DFT results

- stishovite (SiO2) (P42/mnm): r2SCAN volume 8 Å³/atom; vs measured: volume 7.77 Å³/atom (diffraction)
- AlGa3O6 (Cm), +1% biaxial strain in the (010) plane: PET-OMAD-S (machine-learned potential) energy relative to the unstrained cell 2.354 meV/atom, mean in-plane stress, positive in tension 3.648 GPa
- W2Mo5 (C2/m): r2SCAN volume 16 Å³/atom
- B2 MgGd: PBEsol mean Fermi velocity 2.700 10⁵ m/s, shear modulus (Hill average) 20.93 GPa, Young's modulus (Hill average) 53.54 GPa, elastic constant C11 49.85 GPa, elastic constant C12 35.62 GPa, elastic constant C44 41.46 GPa
- monoclinic ZrSi2N4 (No. 6): PET-OMat-S (machine-learned potential) energy of formation -1.1 eV/atom
- GeSi3O8 (P3m1): r2SCAN volume 18 Å³/atom
- tetragonal ZrSF2 (No. 123): HSE06 calculated smallest direct gap 2.138 eV
- tetragonal copper lead tin telluride (Cu2PbSnTe4) (No. 82): SevenNet-0 (machine-learned potential) elastic constant C44 8.36 GPa, Poisson's ratio (Hill average) 0.415, longitudinal speed of sound in a polycrystal 2.744 km/s, transverse speed of sound in a polycrystal 1.048 km/s, elastic Debye temperature 109.8 K
- trigonal Sn2Sb2O5 (No. 164), using the Ge2Sb2O5 cell parameters: rev-vdW-DF2 density of states within about 0.2 eV of the Fermi level 0.119 states/eV per atom
- tetragonal hafnium zirconium oxide (HfZrO4) (No. 119): r2SCAN volume 14 Å³/atom
- tetragonal strontium hafnium titanium oxide (Sr2HfTiO6) (No. 123), at 6 GPa: mBJ (remark: doubtful) hole mass (harmonic mean over directions) 1.536 m_e
- orthorhombic iron nickel boride (FeNiB2) (No. 38), -1% strain applied along the [010] axis: r2SCAN net moment 0.3 μB/atom